DFT results

SevenNet-l3i5 (machine-learned potential) run on Pb6HgZnSe8 (space group P2/m) finished: mean atomic volume = 29.6 A^3/atom
PET-OMat-S (machine-learned potential) run on CoPdGe (space group P4/nmm) finished: mean atomic volume = 13.9 A^3/atom
DFT (PBEsol) run on TaSiC₂ (space group P3m1), -1.2% equibiaxial strain in (0001) finished: mean atomic volume = 11.9 A^3/atom
SCAN run on InBNP (space group P3m1) finished: mean atomic volume = 13.8 A^3/atom
SevenNet-0 (machine-learned potential) run on Ni3AgCu2Bi2 (space group Pmm2), -0.8% uniaxial strain along [010] (remark: doubtful: it relaxed to a cell whose proportions differ from the given one's by over 8%) finished: mean atomic volume = 16.6 A^3/atom
DFT (PBE) run on wurtzite AlN (space group P63mc), +2.4% uniaxial strain along [11-20] finished: mean atomic volume = 10.8 A^3/atom; vs expt.: unstrained AlN (P63mc): volume 10.43 Å³/atom (diffraction)
DFT (PBEsol) run on Ca2TiMnO6 (space group P4/mmm) (remark: not the ground state) finished: mean atomic volume = 10.8 A^3/atom
DFT (PBE) run on Sn2Pb3Si3 (space group Pm), at 3 GPa finished: mean atomic volume = 29.7 A^3/atom
DFT (PBEsol) run on RuCoGa₂ (space group Fm-3m) finished: mean atomic volume = 12.5 A^3/atom
PET-OMat-S (machine-learned potential) run on Y2Ni2SiTe (space group R3m) finished: mean atomic volume = 20.1 A^3/atom
PBEsol+D3(BJ) run on Al₃B₅N₈ (space group Amm2) finished: mean atomic volume = 10.2 A^3/atom
GFN1-xTB (tight binding) run on ordered Si₀.₅Ge₀.₅ (space group R-3m), +2% [11-20] uniaxial strain finished: mean atomic volume = 23.4 A^3/atom
DFT (PBE) run on FeB-type MnB (space group Pnma) finished: mean atomic volume = 8.3 A^3/atom; vs expt.: volume 8.58 Å³/atom (diffraction)
SevenNet-0 (machine-learned potential) run on KLaCd₂O₄ (space group P4/mmm) finished: mean atomic volume = 16.8 A^3/atom
rigid-ion Morse (force field) run on GeTi3O8 (space group C2) finished: mean atomic volume = 22.6 A^3/atom
DFT (PBE) run on LiCo₂Pb₆ (space group P4/mbm) finished: mean atomic volume = 23.6 A^3/atom